First-principles data

Compound, Space group, System, Functional, Remark, Result, measured
CoHgF2, #166, magnetic configuration: parallel, HSE06, -, largest atomic spin magnetic moment 2.680 Bohr magnetons, -
CuSiF6, #163, at the lattice parameters of CuGeF6, PBEsol, -, largest atomic spin magnetic moment 0.785 Bohr magnetons, -
CsCrSe2, #166, -, PBEsol+SOC, -, largest atomic spin magnetic moment 3.007 Bohr magnetons; maximum absolute local orbital moment 0.002 Bohr magnetons, -
Cr2Al, P-3m1, spins 120° spiral, LDA, -, largest atomic spin magnetic moment 0.000 Bohr magnetons, "Cr2Al (tetragonal MoSi2 type, I4/mmm): ordered moment 1.06 μB (for Cr, 298 K, powder neutron diffraction)"
CmO2, #225, -, EV93, -, largest atomic spin magnetic moment 6.296 Bohr magnetons, -
NbMn2Te6, #12, +1.6% equibiaxial strain in (010), HSEsol, -, largest atomic spin magnetic moment 3.999 Bohr magnetons, -
MgFe2O3, Immm, on the lattice of MgCu2O3, HSE06, -, largest atomic spin magnetic moment 3.672 Bohr magnetons, -
V2MoSe2Te4, P3m1, -, r²SCAN, -, largest atomic spin magnetic moment 1.163 Bohr magnetons, -
MnTiF6, #225, -0.5% equibiaxial strain in (111), HSE06, -, largest atomic spin magnetic moment 4.232 Bohr magnetons, -
Nd2MnO4, #139, at the lattice parameters of Nd2CuO4, PBEsol+SOC, -, largest atomic spin magnetic moment 3.164 Bohr magnetons; maximum absolute local orbital moment 2.165 Bohr magnetons, -
SrV2MoO8, #12, -0.75% equibiaxial strain in (010), r²SCAN, -, largest atomic spin magnetic moment 1.381 Bohr magnetons; energy difference ΔE with respect to the unstrained lattice 0.728 meV per atom; ⟨σ∥⟩ (tension positive) -0.846 GPa, -
CrV2Te4, #12, -, HSE06, -, largest atomic spin magnetic moment 3.229 Bohr magnetons, -
CaMnWO6, #149, -, DSH, -, largest atomic spin magnetic moment 3.253 Bohr magnetons, -
double perovskite Ba2GdSbO6, -, -, GAM, -, largest atomic spin magnetic moment 6.737 Bohr magnetons, -
Mg2MnPN4, #42, -, r²SCAN, -, largest atomic spin magnetic moment 3.601 Bohr magnetons, -
Na4Mn3ZnF12, #229, -, PBE+U, -, largest atomic spin magnetic moment 4.660 Bohr magnetons, -
Zr4Co3As6P2, P-4m2, -, PBE, -, largest atomic spin magnetic moment 0.760 Bohr magnetons, -
CoNbO3, #148, -, WC, not the ground state, largest atomic spin magnetic moment 1.980 Bohr magnetons, -
Ba2SrFeSe6, #87, -, r²SCAN, -, largest atomic spin magnetic moment 3.432 Bohr magnetons, -
Na3PuO4, #69, +1.2% equibiaxial strain in (001), r²SCAN, -, largest atomic spin magnetic moment 3.355 Bohr magnetons, -
Cs2MnF4, #139, -, LDA+U, -, largest atomic spin magnetic moment 4.665 Bohr magnetons, -
W2MoVTe8, #156, -0.75% equibiaxial strain in (0001), HSE06, -, largest atomic spin magnetic moment 1.415 Bohr magnetons, -
MnBi2Ta2O9, #36, -, r²SCAN, -, largest atomic spin magnetic moment 4.560 Bohr magnetons, -
AgCrP2S6, P2/c, -, rev-vdW-DF2, not the ground state, largest atomic spin magnetic moment 2.804 Bohr magnetons, -